| crystal | symmetry | case | measured | method | remark | highest zone-center phonon [cm-1] |
|---|---|---|---|---|---|---|
| orthorhombic TiZr₂TaSi₄ | No. 25 | - | - | PET-OMAD-S (machine-learned potential) | without LO-TO splitting | 382 |
| trigonal In₂CS | No. 156 | - | - | PBE+D3(BJ) | without LO-TO splitting | 522 |
| alpha-scandium | - | - | highest zone-centre phonon = 230.5 cm⁻¹ (inelastic neutron scattering) | MACE-MPA-0 (machine-learned potential) | without LO-TO splitting | 224 |
| tetragonal SiS2 | I-42d | +0.75% biaxial strain in the (001) plane | unstrained SiS2 (bulk chain structure of edge-sharing tetrahedra, Ibam): highest zone-centre phonon = 630 cm⁻¹ (Raman) | PBE+D3(BJ) | without LO-TO splitting | 549 |